First-principles data

Calculations on KEuPd5Ag5 intermetallic in Cmm2, orthorhombic with revPBE+U yield a maximum local spin moment of 6.930 μ_B. Calculations on cesium lead zinc bromide (Cs2PbZnBr6) in I4/m, tetragonal with LAK (remark: doubtful: it includes the strain energy of another functional's geometry) yield a formation enthalpy of -1.64 eV atom⁻¹. With GGA-PBE, we obtain for strontium barium titanium oxide (SrBaTi2O6) in P4/mmm, tetragonal a cell volume per atom of 12.7 A^3/atom. With r²SCAN, we obtain for Ge5C3 in P3m1, trigonal (at 4 GPa) a lattice parameter a of 3.463 angstrom, a c-axis length of 11.57 angstrom, a ρ of 5.514 g cm⁻³, an average distance from each atom to its closest neighbor of 1.985 angstrom, a distance from germanium to the closest atom in its first coordination shell of 1.914 angstrom and a d_max from Ge to its first coordination shell of 2.446 angstrom. Calculations on ZnCo intermetallic in Pm-3m, cubic with GGA-PBEsol yield an electronic DOS in a window of about ±0.2 eV centered on the Fermi energy of 1.454 states/eV per atom, a mean carrier speed at the Fermi energy of 2.100 10⁵ m/s, a degree of spin polarisation around EF of -80.19 %, a Voigt–Reuss–Hill shear modulus of 69.50 GPa, a VRH-averaged elastic modulus E of 185.1 GPa and a C11 of 212.5 GPa. Calculations on NbP in I41md (-0.5% biaxial strain in the (001) plane) with r²SCAN (remark: without LO-TO splitting) yield a top zone-centre optical mode of 390 cm-1. When unstrained NbP (I41md) is measured, the highest zone-centre phonon is 391 cm⁻¹ (single crystal, Raman at room temperature). Calculations on Hf3Ni3GeSi2 in P-62m, hexagonal (at 12 GPa) with PW91 yield a calculated electronic band gap of 0.00 eV. With SevenNet-0 (machine-learned potential), we obtain for fcc copper a Voigt–Reuss–Hill shear modulus of 37.86 GPa, a VRH-averaged elastic modulus E of 104.4 GPa, a C11 of 175.8 GPa, a C12 of 126.6 GPa, a C44 of 50.50 GPa and a νH of 0.378. When Cu (Fm-3m) is measured, the shear modulus is 44 GPa (approximate value), the Young's modulus is 130 GPa (soft), the C11 is 176.2 GPa (fcc), the C12 is 121 GPa (single crystal, 300 K), the C44 is 75 GPa (from elastic measurements) and the Poisson's ratio is 0.33 (fcc, polycrystal). With GGA-PBE, we obtain for tetragonal ZnV2O4 (+2.4% uniaxial strain along [110], other dimensions held) a total magnetic moment per atom of 0.00 μB/atom. With HSE, we obtain for Ga2Al2SbAs3 in Amm2, orthorhombic (-0.75% uniaxial strain along [010]) a calculated electronic band gap of 1.15 eV. Calculations on SnZrGe2Si2N8 in Pm (+3% biaxial strain in the (010) plane, other dimensions held) with GGA-PBE yield a strain energy Es of 27.08 meV per atom and an average in-plane stress (tensile positive) of 10.32 GPa. Calculations on simple cubic antimony with GGA-PBEsol yield a νH of 0.323, a longitudinal wave speed cL in a polycrystal of 3.734 km s⁻¹, a speed of sound (shear waves, polycrystal) of 1.908 km s⁻¹ and a Debye temperature (elastic) of 208.2 K. In the lab, Sb (R-3m) shows a longitudinal speed of sound of 3.14 km/s (298 K) and a transverse speed of sound of 1800 m/s (295 K). In the lab, Sb (rhombohedral, R-3m) shows a Debye temperature of 211 K. In the lab, Sb (α-As type, R-3m) shows a Poisson's ratio of 0.25. With GFN1-xTB (tight binding), we obtain for SiGeC2 in P-6m2 (-1.5% biaxial strain in the (10-10) plane) a cell volume per atom of 17.8 A^3/atom. Calculations on Ga4As3Bi in Pmm2, orthorhombic with CHGNet 0.3.0 (machine-learned potential) yield a lowest ω_opt(Γ) (< 0 if imaginary) of 31.03 cm-1. Calculations on chromium molybdenum nitride (CrMoN2) in P4/mmm, tetragonal with DFT-LDA yield a total magnetic moment per atom of 0.50 μB/atom. Calculations on cadmium mercury telluride (CdHgTe2) in P3m1, trigonal with SevenNet-0 (machine-learned potential) yield a C44 of 8.42 GPa, a νH of 0.372, a longitudinal wave speed cL in a polycrystal of 2.696 km s⁻¹, a speed of sound (shear waves, polycrystal) of 1.215 km s⁻¹ and a Debye temperature (elastic) of 122.8 K.